Computed values

Task: estimate the LDA result for Sc₆C₅N [C2/m, monoclinic].
Answer: volume 11.9 Å³ per atom

Q: What does PET-MAD-S 1.6 (machine-learned potential) give for LaRu₃Si₂ [P6/mmm, hexagonal]?
A: The volume is 16.7 Å³ per atom.
Experiment gives LaRu3Si2 (P63/m) a volume of 16.55 Å³/atom (diffraction).

Q: What does PBE+D3(BJ) give for zinc-blende CdSe [F-43m, cubic]?
A: The volume is 28.7 Å³ per atom.
In the lab, CdSe (P63mc) shows a volume of 28.05 Å³/atom (diffraction).

Task: estimate the LDA result for Si₂N₂O [Cmc2₁, orthorhombic] (8 GPa).
Answer: volume 10.6 Å³ per atom
Experiment gives Si2N2O (Cmc21) at ambient pressure a volume of 11.82 Å³/atom (diffraction).

Q: What does PET-OMat-S (machine-learned potential) give for C15 NbCo₂ [Fd-3m, cubic] (biaxially strained by -1.5% in the (001) plane)?
A: The volume is 12.4 Å³ per atom.
When unstrained NbCo2 (Fd-3m) is measured, the volume is 12.95 Å³/atom (diffraction).

Task: estimate the TPSS result for Pb₂ZrNbO₆ [P4/mmm, tetragonal] (under uniaxial strain of +3% in the [001] direction).
Answer: volume 14.3 Å³ per atom

Task: estimate the PET-OMAD-S (machine-learned potential) result for TaTiC₂ [R-3m, rhombohedral] (under uniaxial strain of +1.2% in the [1-100] direction).
Answer: volume 10.5 Å³ per atom

Q: What does PET-OMAD-S (machine-learned potential) give for Pb₄SnSe₅ [I4/mmm, tetragonal] (under uniaxial strain of +1.6% in the [001] direction)?
A: The volume is 28.4 Å³ per atom.

Task: estimate the MACE-MPA-0 (machine-learned potential) result for ordered Sn₀.₂₅Ge₀.₇₅Te [Cm, monoclinic].
Answer: volume 29.8 Å³ per atom

Task: estimate the PBE result for Ge-III.
Answer: volume 21.6 Å³ per atom
Experimentally, it has a volume of 20.45 Å³/atom (diffraction).

Q: What does PBE give for Zr2TiPtSi4 [Pm] (+2% biaxial strain in the (100) plane)?
A: The volume is 16.7 Å³ per atom.

Task: estimate the LDA result for CoNiSi₄ [R-3m, rhombohedral] (biaxially strained by -2% in the (0001) plane).
Answer: volume 12.0 Å³ per atom

Task: estimate the PET-MAD-S 1.6 (machine-learned potential) result for MoB4 [Immm] (+1% biaxial strain in the (001) plane).
Answer: volume 8.5 Å³ per atom

Task: estimate the rVV10 result for t-Se.
Answer: volume 26.7 Å³ per atom
In experiments on it, the volume is 26.10 Å³/atom (diffraction).

Q: What does SevenNet-0 (machine-learned potential) give for SrCaSn2O6 [P4/mmm]?
A: The volume is 13.7 Å³ per atom.

Task: estimate the r2SCAN result for YScAl₂O₆ [P2₁/c, monoclinic].
Answer: volume 11.5 Å³ per atom